{"formula": "hexagonal boron nitride", "sg": "P-6m2", "case": "+3% uniaxial strain along [1-100], other dimensions held", "xc": "rev-vdW-DF2", "theoretical minimum direct energy gap [eV]": 4.266, "experimental value": "BN (hexagonal (layered), P63/mmc): smallest direct gap = 6.42 eV (film, 300 K, photocurrent excitation spectroscopy)"}
{"formula": "tetragonal tin titanium selenide SnTiSe4", "sg": "P-42c", "case": "at 4.5 GPa", "xc": "HSE06 hybrid DFT", "remark": "doubtful", "theoretical minimum direct energy gap [eV]": 0.922}
{"formula": "rhombohedral In2Al3AsSb4", "sg": "R3m", "xc": "HSE06 hybrid DFT", "theoretical minimum direct energy gap [eV]": 0.528, "reciprocal of the direction-averaged inverse hole effective mass [m0]": 0.170}
{"formula": "vacancy-ordered double perovskite rubidium hexachloroplatinate", "case": "+1% biaxial strain in the (001) plane", "xc": "DFT-LDA", "theoretical minimum direct energy gap [eV]": 1.685}
{"formula": "rhombohedral lead tin iodide Pb2SnI6", "sg": "R-3m", "xc": "r2SCAN+rVV10", "theoretical minimum direct energy gap [eV]": 2.268}
{"formula": "monoclinic C6N6O3", "sg": "P2_1", "xc": "r2SCANh", "theoretical minimum direct energy gap [eV]": 3.751}
{"formula": "monoclinic K2TiBr4I2", "sg": "C2/m", "xc": "DFT (PBEsol)", "theoretical minimum direct energy gap [eV]": 1.226}
{"formula": "SnGe12Si", "sg": "R3m", "case": "at 4 GPa", "xc": "HSE06 hybrid DFT", "theoretical minimum direct energy gap [eV]": 0.381}
{"formula": "orthorhombic Sn3GeO8", "sg": "Immm", "xc": "GLLB-SC", "theoretical minimum direct energy gap [eV]": 3.150}
{"formula": "La2PbZrO6", "sg": "R3", "xc": "vdW-DF-C09", "theoretical minimum direct energy gap [eV]": 3.130}
{"formula": "2H-SnS2", "sg": "P-3m1", "xc": "GLLB-SC", "theoretical minimum direct energy gap [eV]": 3.184, "experimental value": "smallest direct gap = 2.88 eV (optical measurement)"}
{"formula": "Rb2AsSiH", "sg": "P21/m", "xc": "TPSS", "theoretical minimum direct energy gap [eV]": 0.715}
{"formula": "monoclinic C2MgN2Se2", "sg": "P2_1/c", "xc": "MN15-L", "theoretical minimum direct energy gap [eV]": 3.906}
{"formula": "orthorhombic barium calcium cadmium antimonide BaCaCdSb2", "sg": "Cmc2_1", "xc": "r2SCAN+D3(BJ)", "theoretical minimum direct energy gap [eV]": 0.868}
{"formula": "monoclinic C5H5ClIN", "sg": "P2_1/m", "case": "-0.75% uniaxial strain along [001]", "xc": "evGW0@PBEsol", "theoretical minimum direct energy gap [eV]": 4.908}
{"formula": "rhombohedral titanium manganese oxide TiMnO3", "sg": "R3c", "case": "at 5 GPa", "xc": "HSE06 hybrid DFT", "theoretical minimum direct energy gap [eV]": 3.066, "maximum local spin moment [Bohr magnetons]": 4.107, "experimental value": "TiMnO3 (R3c) at ambient pressure: ordered moment = 3.9 μB (for Mn, 2 K, neutron diffraction)"}
{"formula": "rhombohedral PbZn5S4Te2", "sg": "R3", "xc": "SCAN", "theoretical minimum direct energy gap [eV]": 2.343}
{"formula": "CO2", "sg": "Pnma", "case": "started as Pna21", "xc": "r2SCAN+D3(BJ)", "theoretical minimum direct energy gap [eV]": 7.402}
{"formula": "TlMgSbBr6", "sg": "P312", "case": "at 2 GPa", "xc": "HSE06 hybrid DFT", "theoretical minimum direct energy gap [eV]": 3.417, "reciprocal of the direction-averaged inverse hole effective mass [m0]": 1.474}
{"formula": "tetragonal copper gallium diselenide", "sg": "P4_2/m", "xc": "HSE06 hybrid DFT", "theoretical minimum direct energy gap [eV]": 3.526, "median optical transition energy E_med [eV]": 6.848, "experimental value": "CuGaSe2 (chalcopyrite, I-42d): band gap = 1.67 eV (direct)"}
{"formula": "Sn2SeTe", "case": "two-dimensional structure, -1% biaxial strain in its plane", "xc": "vdW-DF3-opt2", "theoretical minimum direct energy gap [eV]": 0.856}
{"formula": "monoclinic Na6AsPS8", "sg": "Pm", "case": "+2% uniaxial strain along [001], other dimensions held", "xc": "PBE0", "theoretical minimum direct energy gap [eV]": 4.131}
{"formula": "orthorhombic C7H13Cl2N", "sg": "P2_12_12_1", "case": "at 1 GPa", "xc": "rVV10", "theoretical minimum direct energy gap [eV]": 4.769}
{"formula": "orthorhombic Ag2SnSSe2", "sg": "Cmc2_1", "case": "+2.25% shear strain between [010] and [100]", "xc": "B3PW91", "theoretical minimum direct energy gap [eV]": 1.286}